Calculated properties

RbSe$_3$Cl (space group R3m) was studied in WC, where its calculated band gap equals 0.9 eV.

Within PBE+D3(BJ), BaSb$_2$O$_6$ (barium antimonate) (space group P$\bar{3}$1m) (remark: doubtful) is found to have a hole mass (harmonic mean over directions) of 2.381 m_e.

L10 PdAu (space group P4/mmm) was studied in DFT-LDA, where its volume equals 15 Å³ per atom.

Within GFN1-xTB (tight binding), wurtzite InN (space group P63mc) (at 20 GPa) is found to have a volume of 15 Å³ per atom. Experimentally, InN (P63mc) at ambient pressure has a volume of 15.39 Å³/atom (diffraction).

BeZnS2 (space group P3m1) (-1% uniaxial strain along [0001]) was studied in DFT-LDA, where its volume equals 16 Å³ per atom.

Within DFT (PBEsol), zirconium titanium nitride (ZrTiN$_2$) (space group P$\bar{6}$m2) (remark: without LO-TO splitting) is found to have a highest zone-center phonon of 680 cm⁻¹.

Within mBJ, wurtzite aluminum nitride (at 3 GPa) is found to have an electron effective mass of 0.34 electron masses.

calcium magnesium oxide (CaMg$_3$O$_4$) (space group Pm$\bar{3}$m) was studied in DFT (PBEsol), where its bulk modulus equals 143 GPa.

Within DFT (PBEsol), LaB6 (space group Pm-3m) is found to have an electron-phonon coupling constant λ of 0.209 and an electrons' mean free path at 300 K of 24.28 nm. Experiment gives it an electron–phonon coupling constant of 0.33 (by McMillan's formula, from superconducting transition temperature).

kotulskite (palladium monotelluride) (space group P6$_3$/mmc) (+1.5% biaxial strain in the (0001) plane) was studied in r2SCAN meta-GGA, where its density of states within about 0.2 eV of the Fermi level equals 0.495 states/eV per atom, its mean Fermi velocity equals 5.983 10⁵ m/s, its Drude plasma energy (mean over directions) equals 5.770 eV, its Drude plasma energy (in the basal plane) equals 5.257 eV, its Drude plasma energy (along c) equals 6.679 eV and its resistivity times mean free path, ρλ (mean over directions) equals 9.658 10⁻¹⁶ Ω m².

Zr2VN3 (space group P-3m1) was studied in DFT (PBE) (remark: doubtful), where its density of states within about 0.2 eV of the Fermi level equals 0.529 states/eV per atom.

intermetallic Rh$_2$CuAl (space group P4/mmm) was studied in DFT-LDA, where its formation energy equals -0.5 eV per atom.